Simulation summary

Crystal  Symmetry  Method  Elastic stiffness constant C44 [GPa]  ν_VRH  Longitudinal sound velocity vl (polycrystalline) [km/s]  Transverse elastic wave velocity in the polycrystal [km/s]  Elastic-constant Debye temperature TD [K]  experiment
rock-salt vanadium mononitride  Fm-3m  PBE  129.7  0.280  9.292  5.134  826.7  Debye temperature = 527 K (NaCl type, 298 K, diffraction, X-ray Debye-Waller factors); VN (Fm-3m): Poisson's ratio = 0.256 (film, VRH average of measured elastic constants); VN (cubic, Fm-3m): C44 = 138 GPa (epitaxial single-crystal film on MgO(001), 1.2 um thick, SAW velocity directional variation)